## intermetallic TaTiW₂ (space group F4̄3m)
PBEsol results
enthalpy of formation: -0.05 eV per atom

## Lu₃ScS₄ (lutetium scandium sulfide) (space group Pm3̄m)
PBE results
remark: without LO-TO splitting
maximum zone-center phonon frequency (no LO-TO splitting): 297 cm⁻¹

## bismuth telluride, freestanding sheet
PBEsol results
E_vac − E_VBM: 5.40 eV

## beta-germanium nitride (space group P6₃/m), -1.5% uniaxial strain along [1-100]
PBEsol results
mean transverse normal strain: 0.458 %

## ZrTiMo2Si4 (space group Pmm2), -1% uniaxial strain along [001]
LAK results
density of states N(E) averaged over approximately E_F ± 0.2 eV: 0.493 states/eV per atom

## Sn2Si3Ge5 (space group Imm2)
LDA results
remark: doubtful: the gap is so narrow that the bands may be inverted
electron effective mass m*: 0.25 m_0

## Zr3S4Se2, sheet
rSCAN results
calculated minimum direct band gap: 1.193 eV

## intermetallic ScMn₆Sn₆ (space group P6/mmm), spins alternating (0001) planes
LDA (VWN) results
density of states N(E) averaged over approximately E_F ± 0.4 eV: 0.820 states/eV per atom
largest on-site spin moment: 2.138 Bohr magnetons
experimental value: ScMn6Sn6 (P6/mmm): ordered moment = 2.15 μB (for Mn, roughly, at 2 K, by neutron diffraction)

## intermetallic SrFe₂Sn₉ (space group P6/mmm)
PBE results
magnetic moment: 0.36 Bohr magnetons per atom

## vanadium(II) chloride (space group C2/m), -1% biaxial strain in the (001) plane
PBE+D3(BJ) results
magnetic moment: 0.00 Bohr magnetons per atom

## intermetallic ZrTiPd₂Sn₂ (space group P4̄m2), at 4 GPa
GW (G₀W₀@PBE) results
calculated energy band gap: 0.61 eV

## CdZnS₂ (cadmium zinc sulfide) (space group R3m)
PBEsol results
electron effective mass m*: 0.14 m_0

## Y₃ReO₈ (yttrium rhenium oxide) (space group Cmcm)
MACE-MPA-0 (machine-learned potential) results
remark: without LO-TO splitting
maximum zone-center phonon frequency (no LO-TO splitting): 816 cm⁻¹

## BaSnHf₂O₆ (barium tin hafnium oxide) (space group Pmm2)
LDA results
enthalpy of formation: -3.41 eV per atom

## SnWO₅ (tin tungsten oxide) (space group Pm), -1.6% biaxial strain in the (001) plane
SevenNet-l3i5 (machine-learned potential) results
total energy per atom referenced to zero strain: 7.576 meV/atom
mean in-plane stress (negative in compression): -5.384 GPa

## YSc2AlN4 (space group I4/mmm), +3% uniaxial strain along [100], other dimensions held
PBE results
calculated energy band gap: 0.37 eV

## NiWO4 (space group P2/c), +1.2% uniaxial strain along [100]
PBE results
magnetic moment: 0.33 Bohr magnetons per atom

## MgCdZn₂O₄ (magnesium cadmium zinc oxide) (space group Amm2)
PBE0@PBE results
calculated energy band gap: 2.97 eV

## KYSn₂O₆ (potassium yttrium tin oxide) (space group Amm2)
PBEsol results
hole effective mass (harmonic mean over directions): 1.605 m_0

## Nb₄AsP₃ (space group C2), +0.8% biaxial strain in the (001) plane
PET-OMat-S (machine-learned potential) results
mean atomic volume: 16.8 A^3/atom

## rhombohedral BiAlO₃ (space group R3c), -1.2% uniaxial strain along [0001]
PBEsol results
hole effective mass (harmonic mean over directions): 1.376 m_0
total energy per atom referenced to zero strain: 1.191 meV/atom
uniaxial stress σ (positive in tension): -2.644 GPa

## Cs₃BiSbBr₉ (space group P3m1)
PBE results
mean atomic volume: 41.5 A^3/atom

## Sc₂Ni₃Ge₅ (scandium nickel germanide) (space group Ibam)
PBE results
mean atomic volume: 15.8 A^3/atom

## Pb₅S₂Se₃ (space group R3̄m)
r2SCAN+rVV10 results
calculated energy band gap: 0.69 eV